DFT results

DFT (PBEsol) gives monoclinic Au₂AgCsSe₂ [C2/m, monoclinic] a volume of 30.6 Å³ per atom.
MACE-MPA-0 (machine-learned potential) gives tetragonal NiPt₂Co [P4/mmm, tetragonal] a volume of 13.5 Å³ per atom.
In the lab, unstrained ZnWO4 (P2/c) shows a volume of 11.07 Å³/atom (293 K, diffraction). DFT-LDA predicts that ZnWO4 [P2/c] (-1% uniaxial strain along [010]) has a volume of 10.6 Å³ per atom.
DFT (r2SCAN) gives cubic NiIrSrBaO₆ [F-43m, cubic] a volume of 12.5 Å³ per atom.
DFT (PBEsol) predicts that In2Al2As3Bi [R3m] has a volume of 27.5 Å³ per atom.
PET-MAD-S 1.6 (machine-learned potential) gives orthorhombic Al₂Na₂Po₃Te [Fmm2, orthorhombic] a volume of 31.4 Å³ per atom.
MACE-MPA-0 (machine-learned potential) gives orthorhombic Al₂PtCu [Pmmm, orthorhombic] (remark: doubtful: it relaxed to a cell whose proportions differ from the given one's by over 8%) a volume of 13.9 Å³ per atom.
DFT (PBEsol) predicts that orthorhombic ZrAl₂O₅ [Cmcm, orthorhombic] (biaxially strained by +0.5% in the (001) plane) has a volume of 11.2 Å³ per atom.
DFT (r2SCAN) predicts that hexagonal Cr₃N [P6₃22, hexagonal] (biaxially strained by -3% in the (0001) plane) has a volume of 9.7 Å³ per atom.
DFT (PBEsol) predicts that tetragonal NiTa [P4/nmm, tetragonal] (biaxially strained by -0.75% in the (001) plane) has a volume of 14.0 Å³ per atom.
LAK gives rhombohedral CaBaS₂ [R-3m, rhombohedral] (biaxially strained by +1.6% in the (0001) plane) a volume of 29.0 Å³ per atom.
optB88-vdW gives tetragonal Au₄Si [I-42m, tetragonal] a volume of 18.5 Å³ per atom.
MACE-MPA-0 (machine-learned potential) predicts that hexagonal yttrium dialuminide (YAl₂) [P6/mmm, hexagonal] has a volume of 20.9 Å³ per atom.
PET-OMat-S (machine-learned potential) predicts that trigonal ZnMgS₂ [P3m1, trigonal] (external pressure of 4 GPa) has a volume of 20.4 Å³ per atom.
hybrid DFT (HSE06) predicts that orthorhombic Ga₃In₃SbAs₅ [Pmm2, orthorhombic] has a volume of 26.6 Å³ per atom.
DFT (r2SCAN) predicts that AuMg4 [I4/mmm] has a volume of 20.2 Å³ per atom.
Experiment gives AgGaSe2 (I-42d) at ambient pressure a volume of 24.42 Å³/atom (diffraction). hybrid DFT (HSE06) gives chalcopyrite AGSe (external pressure of 3 GPa) a volume of 23.9 Å³ per atom.
DFT (PBEsol) gives rhombohedral Zr₂N [R-3m, rhombohedral] a volume of 15.9 Å³ per atom.
rVV10 predicts that trigonal Pt₂TiS₃Se₃ [P3m1, trigonal] (biaxially strained by -1.5% in the (0001) plane) has a volume of 21.0 Å³ per atom.
Experimentally, PbNb2O6 (R3m) has a volume of 13.62 Å³/atom (diffraction). hybrid DFT (HSE06) predicts that monoclinic lead metaniobate (PbNb₂O₆) [C2/m, monoclinic] has a volume of 14.9 Å³ per atom.
DFT (r2SCAN) gives trigonal Cu₃Pd₂Hg [P-3m1, trigonal] a volume of 14.0 Å³ per atom.
r²SCAN+rVV10+SOC gives monoclinic AlNb [P2₁/m, monoclinic] a volume of 16.6 Å³ per atom.
optB88-vdW gives orthorhombic Co₂WB₄ [Immm, orthorhombic] a volume of 8.3 Å³ per atom.
DFT (r2SCAN) gives orthorhombic Al₅Mo₃ [Cmmm, orthorhombic] a volume of 15.0 Å³ per atom.